First-principles data

PET-OMat-S (machine-learned potential) predicts that CoIn2TiO6 (cobalt indium titanium oxide) (R3) ((0001)-plane biaxial strain: +2.25%) has an E(ε) − E(0) of 11.54 meV/atom and an average in-plane normal stress (+ tensile, − compressive) of 6.710 GPa.
When FeCo2Sn (Fm-3m) is measured, the saturation moment per atom is 1.295 μB (film, 5 K, magnetometry). LDA predicts that FeCo2Sn intermetallic (P4/mmm) (+1.6% (001) biaxial strain, out-of-plane dimension fixed) has a net spin moment of 1.31 μB/atom.
BEEF-vdW predicts that Mo3Fe intermetallic (Pm-3n) has a density of states within about 0.2 eV of the Fermi energy of 0.806 states/eV per atom, a Voigt–Reuss–Hill shear modulus of 110.5 GPa, a Young's modulus E in the Hill approximation of 286.0 GPa, a C11 of 465.9 GPa, a C12 of 113.4 GPa and a C44 of 80.15 GPa.
rVV10 predicts that Al2OTeCl2 (Pmmn) (at 1 GPa) has a volume per atom of 20.0 A^3/atom.
r²SCAN predicts that Sc4In3N7 (I4/mmm) (+1% biaxial strain in the (001) plane, other dimensions held) has an average electron effective mass of 0.36 m_0.
SevenNet-l3i5 (machine-learned potential) predicts that W3AlN4 (tungsten aluminum nitride) (Fmm2) has an enthalpy of formation of -0.22 eV/atom.
vdW-DF3-opt2 predicts that ScAl2P6 (scandium aluminum phosphide) (P6/mmm) has a density of states within about 0.2 eV of the Fermi energy of 0.352 states/eV per atom.
PBEsol predicts that Ir3NiSi2 (iridium nickel silicide) (P-4m2) has a density of states within about 0.4 eV of the Fermi energy of 0.621 states/eV per atom.
HSE06 predicts that YRh2GaSi (yttrium rhodium gallium silicide) (P4/nmm) has a C33 of 196.9 GPa, a C44 of 54.28 GPa, a Poisson's ratio (Voigt–Reuss–Hill average) of 0.362, a longitudinal sound speed in the polycrystalline material of 5.331 km s⁻¹, a polycrystalline transverse sound velocity of 2.476 km s⁻¹ and a ΘD (elastic) of 324.1 K.
PET-MAD-S 1.6 (machine-learned potential) predicts that Cs2AgAuSe2 (P-6m2) has a volume per atom of 32.2 A^3/atom.
PBEsol predicts that MoCu3 intermetallic (Pmmn) has a volume per atom of 12.4 A^3/atom.
HISS predicts that C4H11NO2S (Pmn2_1) ([100]–[001] shear strain: +3.38%) has a calculated band gap of 8.55 eV.
r²SCAN gives URhGa5 intermetallic (P4/mmm) ([100] axis strained uniaxially by +2.4%) a density of states within about 0.2 eV of the Fermi energy of 0.478 states/eV per atom, an E(ε) − E(0) of 6.007 meV/atom and a uniaxial tensile stress (negative in compression) of 4.507 GPa.
PET-OMat-S (machine-learned potential) gives TlIn4I5 (thallium indium iodide) (R-3m) a C44 of 10.00 GPa, a Poisson's ratio (Voigt–Reuss–Hill average) of 0.334, a longitudinal sound speed in the polycrystalline material of 2.018 km s⁻¹, a polycrystalline transverse sound velocity of 1.006 km s⁻¹ and a ΘD (elastic) of 95.22 K.
r²SCAN gives Ag2CuAu2 intermetallic (I4mm) (fixed Ag2CuIn2 cell) a density of states within about 0.2 eV of the Fermi energy of 0.311 states/eV per atom.
rVV10 predicts that C16H12N8O2 (P-1) has a volume per atom of 9.5 A^3/atom.
PBEsol predicts that LaY2O4 (lanthanum yttrium oxide) (Cmcm) (remark: without LO-TO splitting) has a highest optical phonon frequency at Γ of 501 cm^-1.
HSE06 predicts that Cu6Ga intermetallic (R-3m) has a density of states within about 0.2 eV of the Fermi energy of 0.245 states/eV per atom.
GAM predicts that tetragonal WO3 (P4/nmm) ([001]–[100] shear strain: +2.25%) has an E(ε) − E(0) of 0.926 meV/atom and a shearing stress (τ) of 0.929 GPa.
HSE06 gives Sr2Ca2AsBiO (I4mm) (+1.5% biaxial strain in the (110) plane) a strong-absorption onset (α = 10 μm⁻¹) of 2.576 eV, a reflectance (589 nm) of 27.30 %, a 589 nm refractive index of 3.173, a 193 nm refractive index of 1.343 and a k (193 nm) of 1.866.
r²SCAN gives Cu3In2Sb (P4/mmm) an enthalpy of formation of 0.23 eV/atom.
PBEsol predicts that ordered InBr0.8I0.2 (C2/m) ([001]–[010] shear strain: +1.2%) has a calculated Eg (direct) of 0.778 eV.
PBEsol predicts that WMn2GaB4 (tungsten manganese gallium boride) (Pmmm) has a Voigt–Reuss–Hill shear modulus of 122.4 GPa, a Young's modulus E in the Hill approximation of 315.1 GPa, a Poisson's ratio (Voigt–Reuss–Hill average) of 0.287, a longitudinal sound speed in the polycrystalline material of 6.623 km s⁻¹, a polycrystalline transverse sound velocity of 3.620 km s⁻¹ and a ΘD (elastic) of 577.0 K.
r²SCAN predicts that Cd2TeSO8 (P-4m2) (on the lattice of Mg2TeSO8) has an average electron effective mass of 0.56 m_0.